Simulation summary

According to SCAN, rhombohedral lanthanum iron oxide (NM calculation) has a V/N of 11.0 Å^3/atom. When LaFeO3 (Pnma) is measured, the volume is 12.11 Å³/atom (diffraction).

According to r2SCAN+rVV10, PtS₂Se₂Ti in P-3m1 ((0001) in-plane biaxial strain of +3%) (remark: doubtful) has a D(E) averaged from about 0.2 eV below to about 0.2 eV above EF of 0.280 states/eV per atom.

At the r2SCAN level, MoN₂Ti₂V in Imm2 (uniaxial strain ε = +1% along [010]) shows a V/N of 12.0 Å^3/atom.

At the PBEsol level, HfO₆Pb₂Ru in I4/m shows a V/N of 12.9 Å^3/atom.

According to LDA, a sheet of GeCrTe3 (+0.8% biaxial strain in its plane) has an EA of 4.94 eV.

According to PET-OMat-S (machine-learned potential), Cd3Be3S5Se in Cm has a V/N of 20.4 Å^3/atom.

At the GW (G0W0@PBE) level, BiScO3 in Pm-3m shows a calculated direct gap Eg,dir of 1.387 eV.

At the PBE level, spinel zinc thiochromite in Fd-3m (uniaxial strain ε = -1.5% along [001]) shows a lowest ω_opt(Γ) (< 0 if imaginary) of 121.6 cm-1.

At the PBE level, fcc elemental gallium shows a crystallographic density Dx of 6.149 g/cc, an average nearest-neighbor distance of 2.986 angstrom, a unit-cell parameter a of 4.223 angstrom and a ⟨dNN⟩ (Ga site, 12-fold coordination) of 2.986 angstrom. Experimentally, Ga (alpha (A11), Cmce) has a density of 5.91 g/cm³.

At the PET-OMat-S (machine-learned potential) level, C₂Mo₂NbTa in P3m1 (P3m1 configuration, 30% heteroatomic pairs) shows an E_form of -0.37 eV per atom.

According to r2SCAN, Ga₄LaPt₄Y in P4mm (at p = 12 GPa) has a calculated band-gap energy of 0.00 eV.

According to GW (G0W0@PBE), 4H-carborundum ((11-20) in-plane biaxial strain of -1%) has a calculated band-gap energy of 3.00 eV. As measured, unstrained SiC (4H, P63mc) has a band gap of 3.27 eV (indirect, exciton gap).

At the PET-MAD-S 1.6 (machine-learned potential) level, K2PdC2 in P-3m1 (+2.4% uniaxial strain along [0001]) shows a lowest ω_opt(Γ) (< 0 if imaginary) of 60.47 cm-1.

At the r2SCAN level, strontium acetylide (SrC₂) in C2/c (at the lattice parameters of CaC₂) shows a lowest ω_opt(Γ) (< 0 if imaginary) of 85.81 cm-1.

At the PBEsol level, CO₄Ti in F-43m shows an E_form of -2.06 eV per atom.

At the PBEsol level, Nb5V2C3N4 in Imm2 shows a calculated band-gap energy of 0.00 eV.